Formula	Symmetry	System	Method	Remark	Result	experiment
V4SrCs2O12	P4/mmm	+3% strain applied along the [001] axis	GLLB-SC	-	theoretical smallest direct gap 4.316 eV	-
Ni3Fe2Li5O10	P-1	-	PBE+U	-	lattice constant a 5.059 Å; lattice constant b 5.124 Å; lattice constant c 7.759 Å	-
Au3InBi4	P-3m1	-	PET-MAD-S 1.6 (machine-learned potential)	-	formation energy 0.00 eV per atom	-
KLaTi2O6	P4/mmm	+3% uniaxial strain along [100], other dimensions held	DFT-LDA	-	mean distance to the nearest neighbour 2.090 Å; shortest distance from K to its first shell of neighbours 2.764 Å; longest distance from K to its first shell of neighbours 2.889 Å	-
cubic perovskite FeSrO3	Pm-3m	nonmagnetic calculation	revTPSS	doubtful: it includes the strain energy of another functional's geometry	energy relative to the ferromagnetic start 1117 meV per Fe atom	-
W2SSe3	-	two-dimensional structure, uniaxial ΔL/L0 = +3% along the in-plane direction orthogonal to a shortest lattice vector	GFN1-xTB (tight binding)	-	theoretical band gap 1.87 eV	-
Au3Zn	Pm-3m	-	PET-OMat-S (machine-learned potential)	-	lowest optical phonon at the zone centre (negative if imaginary) 56.86 cm⁻¹	-
MgCd2ZnSe4	P1	-	r2SCAN meta-GGA	-	hole mass (harmonic mean over directions) 0.341 m_e; energy relative to the Amm2 order 3.156 meV/atom	-
CaCdMg2Se4	Cm	(001)-plane biaxial strain: +3%	GLLB-SC	-	hole mass (harmonic mean over directions) 0.882 m_e	-
SnO2	P63/mmc	-	CHGNet 0.3.0+D3(BJ) (machine-learned potential)	-	volume 29.5 Å³ per atom	SnO2 (P42/mnm): volume = 11.92 Å³/atom (diffraction)
Sn2CuAg5	Pmm2	(100)-plane biaxial strain: -2%	DFT (PBE)	doubtful	density of states within about 0.2 eV of the Fermi level 0.242 states/eV per atom	-
MoGeSi	I4mm	under biaxial strain of +2% in the (001) plane, other dimensions fixed	DFT (PBEsol)	-	energy relative to the unstrained cell 15.99 meV/atom; mean in-plane stress, positive in tension 8.828 GPa	-
Ge6SnSe7	I4/mmm	-	DFT (PBE)	-	theoretical band gap 0.00 eV	-
AlGa3Sb4	R3m	sheared by +3.38% between the [0001] and [1-100] axes	DFT (PBE)	-	energy relative to the unstrained cell 2.774 meV/atom; shear stress 0.878 GPa	-
K2CdZnSb2	P-6m2	-	r2SCAN meta-GGA	-	lowest optical phonon at the zone centre (negative if imaginary) 29.88 cm⁻¹	-
MoWN2	P3m1	(0001)-plane biaxial strain: -0.8%	r2SCAN meta-GGA	-	volume 10.0 Å³ per atom	-
MnMg4O5	I4/mmm	(001)-plane biaxial strain: +2%	rigid-ion Morse (force field)	-	volume 10.1 Å³ per atom	-
TaTiGeSi3	C2	at 4.5 gigapascals	DFT (PBEsol)	-	longest distance from Ta to its first shell of neighbours 2.803 Å; change in volume -2.545 %	-
T′-Pr2CuO4	I4/mmm	at 5 GPa	DFT (PBE)	-	lattice constant a 3.935 Å; lattice constant c 11.73 Å; density 7.483 g/cm³; mean distance to the nearest neighbour 2.170 Å; shortest distance from Pr to its first shell of neighbours 2.321 Å; longest distance from Pr to its first shell of neighbours 2.601 Å	Pr2CuO4 (I4/mmm) at ambient pressure: a = 3.961, c = 12.22 Å (298 K, powder XRD)
ScInSi2O7	C2	-	GW (G0W0@PBE)	-	theoretical smallest direct gap 5.537 eV	-
Mo3WNb	Fmm2	under biaxial strain of +2% in the (001) plane, other dimensions fixed	DFT (PBEsol)	-	density of states within about 0.2 eV of the Fermi level 0.522 states/eV per atom; mean in-plane stress, positive in tension 11.00 GPa	-
B2 TlMg	Pm-3m	under biaxial strain of +1.5% in the (001) plane, other dimensions fixed	DFT (PBEsol)	without LO-TO splitting	highest zone-center phonon frequency 143 cm⁻¹	-
antiperovskite Ca3PbO	Pm-3m	-	DFT (PBEsol)	-	lattice constant a 4.806 Å; density 5.137 g/cm³; mean distance to the nearest neighbour 2.602 Å	a = 4.85 Å (single crystal, 295 K, single-crystal X-ray diffraction)
TaZrSr2O6	P4/mmm	-	r2SCAN meta-GGA	-	density of states within about 0.2 eV of the Fermi level 0.219 states/eV per atom	-